Simulation summary

- MnFeNi2 (R3m), (11-20) surface, 3.7 Å film: r2SCAN electronic density of states near the Fermi level (within about 0.2 eV) 0.682 states/eV per atom, spin polarisation of the electronic states near the Fermi level -55.78 %, maximum atom-resolved spin moment 4.083 μB
- InBaP (100) (Pnma, #62), 11.4 Å thin film: optB88-vdW calculated band gap 0.00 eV
- In4AuPdSr2 (Amm2, #38): PBEsol (remark: without LO-TO splitting) ω_max(Γ) 154 cm⁻¹
- LaPb (I41/amd), (001) surface, 11.0 Å film: r2SCAN electronic density of states near the Fermi level (within about 0.2 eV) 0.782 states/eV per atom
- RuKO3 (10-11) (R-3m, #166), 4.5 Å thin film: AM05 electron work function 2.52 eV
- Li2CaAg2As2 (R-3m), (10-11) surface, 11.2 Å film: PBEsol conduction band minimum below the vacuum level 3.41 eV
- Au3Nb13 (Pmmm, #47), neutral antisite gold on the niobium sublattice (Au_{Nb}) (site 3 of 6), 32-atom supercell: optPBE-vdW electronic density of states near the Fermi level (within about 0.4 eV) 1.033 states/eV per atom
- AlAuS2 (010) (P2/c, #13), 3.5 Å thin film: HSE03 calculated direct gap Eg,dir 2.680 eV
- Ni2ZrMg, (110)-oriented film, approximately 9 Å thick: r2SCAN electronic density of states near the Fermi level (within about 0.2 eV) 0.673 states/eV per atom
- Ga7PAs2Sb4 (Imm2, #44), sulfur dopant on an arsenic site (S_{As}) (site 2 of 2), substituted fraction x = 1/4: HSE06 calculated largest eigenvalue gap in the neighborhood of the Fermi level 0.492 eV, calculated electronic gap between occupied and empty levels 0.000 eV
- TiRu4NiAl2 (R-3m), neutral Ru vacancy (14-fold site), 32-atom cell, from the pure elements: MACE-MPA-0 (machine-learned potential) energy of formation 1.65 eV
- CrMo4W4 (010) (Fmmm, #69), 9.3 Å thin film: PBEsol electron work function 4.39 eV
- Si2SSe3 (C2/m, #12): r2SCAN+D3(BJ) formation enthalpy -0.57 eV/atom
- PdNi (P3m1), (11-20) surface, 5.3 Å film: r2SCAN specific surface energy 1.85 J m-2
- AlTi2N (P63/mmc, #194): r2SCAN length of lattice vector a 2.978 Å, c lattice constant 13.61 Å; vs measured: a = 2.999, c = 13.65 Å
- MoTaS2Te2 (Pm, #6), atomically thin sheet, 2-layer stack: LDA (remark: doubtful) electron work function 5.26 eV
- CuAgSr2As2 (P-6m2, #187), neutral arsenic vacancy (V_{As}) (next to 3 Cu), 24-atom supercell: r2SCAN (remark: doubtful: the moment doesn't fit the electron count, so bands are partly filled on this k-mesh) total spin moment ms of the cell 0.547 μB, maximum atom-resolved spin moment 0.026 μB
- HgCu2GeTe2S2 (Fmm2, #42): PET-OMat-S (machine-learned potential) bulk modulus K 52 GPa
- SrNiGa3 (I4mm), (100) surface, 8.5 Å film: HSE12s (remark: doubtful: it includes the strain energy of another functional's geometry) specific surface energy 0.95 J m-2
- W3RhB3 (Cmcm), neutral W vacancy (15-fold site), 42-atom cell: r2SCAN+SOC electronic density of states near the Fermi level (within about 0.4 eV) 0.396 states/eV per atom
- Mn5Fe3 (Cmmm), neutral Fe vacancy (next to 4 Fe and 8 Mn), 32-atom cell, Mn-rich: PET-OMat-S (machine-learned potential) energy of formation 2.26 eV
- SnFe2Ta (Fm-3m, #225), gallium dopant on a tin site (Ga_{Sn}), substituted fraction x = 1/8: r2SCAN+rVV10 (remark: not the ground state) substitution energy -0.33 eV
- SnNiIn (F-43m, #216), cobalt dopant on a nickel site (Co_{Ni}), substituted fraction x = 1/8: HSE06 electronic density of states near the Fermi level (within about 0.4 eV) 0.313 states/eV per atom
- Hf3Al2Sr3O12 (R3, #146), neutral oxygen vacancy (V_{O}) (site 1 of 4), relative to the pure elements, supercell of 40 atoms: r2SCAN+D3(BJ)-ATM (remark: doubtful: it includes the strain energy of another functional's geometry) energy of formation 6.87 eV